## NiCoSe$_{2}$ (P$\bar{3}$m1, #164), transition: Curie
r2SCAN linear response results
θ$_{CW}$ (linear response): 249 K
energy width of the spin-wave dispersion from a linear-response (LR) calculation: 88 meV
magnon stiffness (linear response): 627 meV Å²

## CsLiMn$_{2}$As$_{2}$ (P4mm, #99)
r2SCAN+rVV10 results
maximum local magnetic moment: 3.87 Bohr magnetons
magnetization: 0.00 T
energy by which FM order is favored over the best competing order: -442 meV per magnetic atom

## RbCaCl$_{3}$ (R$\bar{3}$, #148)
hybrid DFT (HSE06) results
calculated direct band gap: 6.82 eV

## NbMoSi$_{4}$ (P6$_{2}$22, #180)
DFT (r2SCAN) results
calculated band-gap energy: 0.00 eV

## CaO2 (Cmce)
DFT (r2SCAN) results
bulk modulus K: 96 GPa

## LiLa$_{2}$AuO$_{6}$ (P2$_{1}$/c, #14)
DFT (r2SCAN) results
bulk modulus K: 104 GPa

## ZnCo$_{4}$O$_{5}$ (I$\bar{4}$, #82)
PBE+U results
net magnetic moment μ: 0.00 μB/atom

## NbMoO4 (P21)
DFT (r2SCAN) results
remark: the magnetic order is undecided
maximum local magnetic moment: 0.49 Bohr magnetons
magnetization: 0.00 T
absolute DOS spin polarization at E$_{F}$: 0.0 %
energy by which FM order is favored over the best competing order: -3 meV per magnetic atom

## Ce2PtIn8 (P4/mmm)
DFT (r2SCAN) results
average volume per atom: 24.8 Å³ per atom

## Ta$_{2}$WMoC$_{3}$ (P3m1, #156)
DFT (PBE) results
average volume per atom: 11.8 Å³ per atom

## BaTeO$_{2}$ (C2/m, #12)
HSEsol results
ΔH$_{f}$: -1.93 eV atom⁻¹

## FeAu$_{3}$Cl$_{6}$ (R$\bar{3}$, #148)
r2SCAN+rVV10 results
maximum local magnetic moment: 3.92 Bohr magnetons
magnetization: 0.00 T
energy by which FM order is favored over the best competing order: -11 meV per magnetic atom

## FeO(OH) (P2$_{1}$/c, #14)
r2SCAN+U results
average volume per atom: 8.1 Å³ per atom
experiment: FeO(OH) (Cmc21): volume = 9.31 Å³/atom (diffraction)

## Mn3IrPd2 (P4/mmm)
DFT (PBE) results
ΔH$_{f}$: -0.29 eV atom⁻¹

## Rb$_{2}$CuVS$_{4}$ (Fddd, #70)
r2SCAN+rVV10 results
average volume per atom: 25.8 Å³ per atom
experiment: volume = 26.55 Å³/atom (293 K, diffraction)

## Co9P (Cmcm)
DFT (r2SCAN) results
average volume per atom: 10.8 Å³ per atom

## Ag2ZnSe2 (P-4m2)
r2SCAN+rVV10 results
ΔH$_{f}$: -0.28 eV atom⁻¹

## NH4CoCl3 (P63)
r2SCAN+rVV10 results
ρ$_{calc}$: 2.50 g/cm3
E$_{coh}$: 3.38 eV atom⁻¹

## VCo$_{3}$ (P6$_{3}$/mmc, #194)
DFT (r2SCAN) results
ΔH$_{f}$: -0.04 eV atom⁻¹

## LuScAs$_{2}$ (P$\bar{4}$m2, #115)
DFT (r2SCAN) results
net magnetic moment μ: 0.00 μB/atom

## KNiCoF$_{6}$ (Pmmm, #47)
a learned potential, which relaxed it where DFT didn't results
MLIP-relaxed volume: 13.23 Å³ per atom
ML-potential formation energy at its own relaxed geometry: -2.374 eV atom⁻¹
energy above the convex hull after relaxation with a machine-learned potential alone: 50 meV/atom

## LiFeCoGe (F-43m), no spin
DFT (r2SCAN) results
ρ$_{calc}$: 7.49 g/cm3
E$_{coh}$: 3.53 eV atom⁻¹
electronic density of states at the Fermi level N(E$_{F}$): 1.50 per eV per atom

## Tl2SnS3 (C2/m)
DFT (r2SCAN) results
average volume per atom: 28.3 Å³ per atom
experiment: volume = 27.15 Å³/atom (diffraction)

## YOsIr (Imma, #74)
DFT (r2SCAN) results
ρ$_{calc}$: 14.57 g/cm3
E$_{coh}$: 7.04 eV atom⁻¹
electronic density of states at the Fermi level N(E$_{F}$): 0.85 per eV per atom